First-principles data

DFT (PBE) run on Cr2AlNbSe6 in R3, rhombohedral, +1.5% biaxial (0001) strain at constant perpendicular cell length finished: magnetization M = 0.41 Bohr magnetons per atom
HSE06@PBE run on LiCd5O3F5 in R3m, rhombohedral, biaxially strained by +1% in the (0001) plane finished: computed smallest direct gap = 2.323 eV
WC run on arsenopyrite FeAsS (remark: doubtful) finished: hole eff. mass (directional harmonic avg.) = 2.285 m_e
DFT-LDA run on HfCl3 in P63/mcm, hexagonal finished: computed band gap Eg = 0.00 eV
revPBE run on PdPtNi2 in Cmmm, orthorhombic finished: computed band gap Eg = 0.00 eV
DFT-LDA run on CuI in P4/nmm, tetragonal finished: mean atomic volume = 24.4 A^3/atom [experiment: CuI (F-43m): volume 27.74 Å³/atom (diffraction)]
PET-OMat-S+D3(BJ) (machine-learned potential) run on In2YAlN4 in Fmm2 finished: E − E(I-4 ordering) = -10.88 meV/atom
PBE0@PBE run on GeSb2Te4, sheet finished: computed band gap Eg = 1.18 eV